{"compound": "Zr₃Ti₃GaBiSb", "space_group": "P-6", "method": "rSCAN", "E_f [eV per atom]": -0.6}
{"compound": "SrAuZnSi₂", "space_group": "I-4m2", "method": "HSE06", "remark": "doubtful: it includes the strain energy of another functional's geometry", "E_f [eV per atom]": -0.4}
{"compound": "ordered MgSe₀.₅Te₀.₅", "space_group": "R-3m", "method": "HSE06", "E_f [eV per atom]": -1.2}
{"compound": "MgLuScB₆", "space_group": "P-6m2", "method": "AM05", "remark": "doubtful: it includes the strain energy of another functional's geometry", "E_f [eV per atom]": -0.6}
{"compound": "LaSc₂NO₂", "space_group": "P-3m1", "method": "PBEsol", "E_f [eV per atom]": -2.7}
{"compound": "Cu₄Al₃", "space_group": "R3", "method": "HSE06", "E_f [eV per atom]": -0.1}
{"compound": "Y₃CuO", "space_group": "Cmcm", "method": "BEEF-vdW", "remark": "doubtful: it includes the strain energy of another functional's geometry", "E_f [eV per atom]": -1.3}
{"compound": "LiCaBi", "space_group": "Pnma", "method": "PET-OMAD-S (machine-learned potential)", "E_f [eV per atom]": -0.9}
{"compound": "CsTl₄I₅", "space_group": "Immm", "method": "PET-OMat-S (machine-learned potential)", "E_f [eV per atom]": -1.0}
{"compound": "Ca₄MgAu", "space_group": "F-43m", "method": "r2SCAN", "E_f [eV per atom]": -0.4}
{"compound": "ScAuSnS₂Se", "space_group": "Cmcm", "method": "r2SCAN", "E_f [eV per atom]": -1.0}
{"compound": "TiVC", "space_group": "I-42d", "method": "WC", "remark": "doubtful: it includes the strain energy of another functional's geometry", "E_f [eV per atom]": -0.6}
{"compound": "CdHg₂C₃N₆", "space_group": "C2/m", "method": "PET-OMat-S (machine-learned potential)", "E_f [eV per atom]": 0.3}
{"compound": "MnW₃Fe₂B₄", "space_group": "Amm2", "method": "SevenNet-l3i5 (machine-learned potential)", "E_f [eV per atom]": -0.4}
{"compound": "NaLaTl2I6", "space_group": "R3", "method": "rev-vdW-DF2", "E_f [eV per atom]": -1.4}
{"compound": "Cs₂SrMgBr₆", "space_group": "Fm-3m", "method": "MACE-MPA-0+D3(BJ) (machine-learned potential)", "E_f [eV per atom]": -2.1}
{"compound": "AuIn", "space_group": "P63/mmc", "method": "LDA", "remark": "doubtful: it includes the strain energy of another functional's geometry", "E_f [eV per atom]": -0.2, "experiment": "AuIn (phase not stated): formation enthalpy -10.8 kcal/mol (298.15 K)"}
{"compound": "ZnBi₂F₁₂", "space_group": "P-1", "method": "r2SCAN+D3(BJ)+SOC", "E_f [eV per atom]": -2.0}
{"compound": "Sn3SiSe5O3", "space_group": "C2", "method": "PBEsol", "E_f [eV per atom]": -0.5}
{"compound": "Ba₂Mg₆Si₃", "space_group": "P-62m", "method": "LDA", "remark": "doubtful: it includes the strain energy of another functional's geometry", "E_f [eV per atom]": -0.2}
{"compound": "BaPdZn2", "space_group": "Cmcm", "method": "r2SCAN+SOC", "remark": "doubtful: it includes the strain energy of another functional's geometry", "E_f [eV per atom]": -0.5}
{"compound": "Pt₃Se₄Te₂", "space_group": "Cm", "system": "2D form, 1L", "method": "r2SCAN+D3(BJ)", "E_f [eV per atom]": -0.3}
{"compound": "Co4Ni4Cu5Ru", "space_group": "Pm", "method": "SevenNet-0 (machine-learned potential)", "E_f [eV per atom]": 0.1}
{"compound": "Sn₃P₄", "space_group": "R-3m", "method": "r2SCAN+D3(BJ)-ATM", "E_f [eV per atom]": 0.0}
{"compound": "LiBa2Sr2B3N6", "space_group": "Fmmm", "method": "LDA", "remark": "doubtful: it includes the strain energy of another functional's geometry", "E_f [eV per atom]": -1.5}
{"compound": "NiPt₂AgCu₄", "space_group": "Pmm2", "method": "LDA", "remark": "doubtful: it includes the strain energy of another functional's geometry", "E_f [eV per atom]": 0.0}
{"compound": "Sr3Au2Sn2", "space_group": "C2/m", "method": "r2SCAN", "E_f [eV per atom]": -0.8}
{"compound": "Mo₂RhNi", "space_group": "Pmmm", "method": "HSE06", "remark": "doubtful: it includes the strain energy of another functional's geometry", "E_f [eV per atom]": 0.0}
{"compound": "Ni₂CuAl₄", "space_group": "R-3m", "method": "r2SCAN", "E_f [eV per atom]": -0.5}
{"compound": "L12 YPd₃", "method": "HSE06", "remark": "doubtful: it includes the strain energy of another functional's geometry", "E_f [eV per atom]": -1.1, "experiment": "formation enthalpy -316 kJ/mol (direct synthesis calorimetry)"}
{"compound": "Hf₄Zn₂In₅", "space_group": "P2/m", "method": "rVV10", "remark": "doubtful: it includes the strain energy of another functional's geometry", "E_f [eV per atom]": -0.1}
{"compound": "HfZr₂Tl₆Ga₃", "space_group": "Fmmm", "method": "HSE06", "E_f [eV per atom]": 0.0}